Simulation summary

fluorite-type lutetium dihydride (Fm-3m, no. 225) | LDA | a-axis lattice constant 4.909 Å [lab value: a = 5.033 Å (fluorite type)]
orthorhombic SiP (Cmc21) | revTPSS | cell volume per atom 22 A^3/atom [lab value: volume 20.64 Å³/atom (293 K, diffraction)]
Nb2AlC MAX phase | vdW-DF2 (remark: the same as without the splitting, since it is a metal in vdW-DF2) | highest Γ-point phonon frequency including LO-TO splitting 573 cm⁻¹
monazite-type cerium phosphate | rev-vdW-DF2 | ΔE_f -3.1 eV atom⁻¹ [lab value: formation enthalpy -1942.6 kJ/mol (monazite, 298 K)]
melilite-type strontium magnesium disilicate | HSE06 | ΔE_f -3.1 eV atom⁻¹ [lab value: formation enthalpy -921.74 kcal/mol (298 K)]
celestine (SrSO4) (Pnma) | PET-OMat (a learned potential that was trained on PBE), at its own relaxed structure and not DFT's | ΔE_f -2.2 eV atom⁻¹ [lab value: formation enthalpy -1444.7 kJ/mol, or -2.4956 eV/atom (298 K)]
orthorhombic palladium disulfide | r²SCANh | calculated minimum vertical gap between the valence and conduction bands 1.90 eV
Heusler Co2TiGa | r²SCAN+rVV10 | cell volume per atom 12 A^3/atom [lab value: volume 12.47 Å³/atom (diffraction)]
L21 Cu2NiSn | vdW-DF-cx | ΔE_f 0.0 eV atom⁻¹ [lab value: Cu2NiSn (alloy, Fm-3m): formation enthalpy -0.1461 eV/atom (298 K, tin solution drop calorimetry)]
α-tungsten monoboride (I4_1/amd, no. 141) | optB86b-vdW | ΔE_f -0.4 eV atom⁻¹ [lab value: formation enthalpy -71.1 kJ/mol, or -0.368 eV/atom (tetragonal, 298 K)]
LaRu4P12 (Im-3) | r²SCAN+rVV10 | net spin moment 0.0 μB/atom
pyrite-type osmium ditelluride | revPBE | a-axis lattice constant 6.496 Å [lab value: a = 6.38 Å (C2 (pyrite type), diffraction)]